Simulation summary

crystal & space group & case & functional & remark & result & experimental value \\
\hline
CuSe₂ & #58 & -0.8% (001) biaxial strain & DFT (PBEsol) & - & density of states within about 0.2 eV of the Fermi energy 0.484 states/eV per atom; energy relative to the unstrained structure 0.922 meV per atom; average in-plane normal stress (+ tensile, − compressive) -1.036 GPa & - \\
cubic ZrO₂ & #225 & - & DFT (PBEsol) & doubtful & C12 107.2 GPa; Voigt-Reuss-Hill Poisson ratio ν_VRH 0.311; polycrystalline longitudinal sound velocity 7.989 km/s & C12 = 110 GPa (cubic, single crystal), Poisson's ratio = 0.31 (cubic, 298 K); ZrO2 (phase not stated): longitudinal speed of sound = 7020 m/s (ceramic, sample density 5.70 g/cm3) \\
CuCoAl₂ & #225 & constrained to the IrCoAl₂ lattice & r2SCAN meta-GGA & doubtful; without LO-TO splitting & ω_max(Γ) 318 cm⁻¹ & - \\
Ga₃TeSeS & - & sheet, biaxial strain ε_∥ = +3% & GLLB-SC & - & hole effective mass (harmonic mean over directions) 2.248 m0 & - \\
10H-ZnS & #186 & - & Stillinger-Weber (force field) & - & atomic volume 20 A^3/atom & volume = 19.76 Å³/atom (10-layer polytype, diffraction) \\
Ge₂TiSnO₆ & #99 & - & DFT (PBE) & - & conduction-band effective mass 0.48 m0 & - \\
Mg3ZnSe4 & Cmmm & - & DFT (PBEsol) & - & atomic volume 20 A^3/atom & - \\
BVO₄ & #65 & - & TPSS & - & calculated E_gap 0.3 eV & - \\
Ti₂NbVSi₄ & #47 & - & PET-OMAD-S (machine-learned potential) & - & lowest zone-center optical phonon frequency (negative if imaginary) -42.15 cm⁻¹ & - \\
CoPd & #156 & - & PET-OMat-S (machine-learned potential) & - & formation energy from the elements 0.1 eV atom⁻¹ & - \\
hexagonal diamond Si & P63/mmc & -0.75% biaxial strain in the (0001) plane & SCC-DFTB (tight binding) & without LO-TO splitting & ω_max(Γ) 512 cm⁻¹ & unstrained Si (4-layer polytype, P63/mmc): highest zone-centre phonon = 516 cm⁻¹ (powder, Raman at room temperature) \\
InGaAlSb₃ & #44 & +1% (100) biaxial strain & DFT (PBEsol) & without LO-TO splitting & ω_max(Γ) 310 cm⁻¹ & - \\
WMoSe₄ & #187 & +0.8% (0001) biaxial strain & PBE0@PBE & - & calculated E_gap 1.8 eV & Mo0.5W0.5Se2 (monolayer, P63/mmc): optical gap = 1.57 eV (monolayer, 300 K, photoluminescence) \\
CdHgTe2 & P4/mmm & -0.75% uniaxial strain along [001] & DFT-LDA & - & average lateral strain 0.155 % & - \\
Au₄Zn & #166 & +2.4% (0001) biaxial strain & TPSS & doubtful & density of states within about 0.2 eV of the Fermi energy 0.328 states/eV per atom & - \\
TaMoCo₃Ni₃ & #6 & - & r2SCAN meta-GGA & - & density of states within about 0.2 eV of the Fermi energy 0.702 states/eV per atom & - \\
ScIn₂AlO₆ & #187 & - & DFT-LDA & - & C33 296.9 GPa; C44 85.42 GPa; Voigt-Reuss-Hill Poisson ratio ν_VRH 0.325; polycrystalline longitudinal sound velocity 7.164 km/s; aggregate shear-wave velocity V_S 3.649 km/s; elastic Debye temperature θ_D 537.6 K & - \\
zincblende CdTe & - & - & PET-OMAD-S (machine-learned potential) & - & atomic volume 34 A^3/atom & volume = 34.01 Å³/atom (diffraction) \\
TiIn3O6 & R3 & - & DFT (PBEsol) & - & atomic volume 12 A^3/atom & - \\
YNbO4 & P-4m2 & - & SCAN & - & calculated E_gap 2.0 eV & YNbO4 (monoclinic fergusonite, C2/c): band gap = 4.55 eV (powder, UV-vis diffuse reflectance) \\
Zn₂GeSiN₄ & #4 & - & r2SCAN meta-GGA & - & atomic volume 11 A^3/atom & - \\
RuCo₃NiSi₁₀ & #8 & external pressure of 12 GPa & r2SCAN meta-GGA & - & atomic volume 12 A^3/atom & - \\
Cs5RbCl6 & P2/m & - & WC & - & formation energy from the elements -2.2 eV atom⁻¹ & - \\
Fe₃Co₁₀Ni & #156 & - & r2SCAN meta-GGA & - & calculated E_gap 0.0 eV & - \\